Simulation summary

Compound	Space group	Case	Functional	Remark	Result	expt.
trigonal Hf1 S2 Se2 Sn1	P3m1	neutral S vacancy defect (Vac(S)) (next to 3 Hf), supercell size: 24 atoms, reference: pure elements	PBE+D3(BJ)	-	ΔE_f 4.34 eV	-
orthorhombic Mo2 Nb1(100) slab	Fmmm	7.9 Å slab	r2SCAN	-	near-Fermi-level density of states (DOS, window half-width ≈ 0.2 eV) 0.941 states/eV per atom	-
hexagonal Bi1 Mn1(112̄0) slab	P6₃/mmc	8.4 Å slab	PBEsol	-	near-Fermi-level density of states (DOS, window half-width ≈ 0.2 eV) 0.541 states/eV per atom; spin polarisation near the Fermi level -8.46 %; highest spin magnetic moment among all atomic sites 3.738 Bohr magnetons	-
3R-GaSe	-	-	PBEsol+D3(BJ)	-	calculated band-gap energy 0.75 eV	band gap = 2.0 eV
orthorhombic As1 Cs2 P1 Zr1(100) slab	Immm	5.2 Å slab	PBE	-	workfunction 2.80 eV	-
monoclinic Cr1 Ge1 Mo1 Si1(001) slab	P2₁	9.7 Å slab	PBEsol	doubtful: it includes the strain energy of another functional's geometry	surface formation energy 2.61 J/m2	-
Sn3SiS8	C2	-	PBEsol	-	V/N 25.5 Å3/atom	-
cubic Au1 Co3	Pm3̄m	-	EAM (force field)	-	lowest ω_opt(Γ) (< 0 if imaginary) 137.1 1/cm	-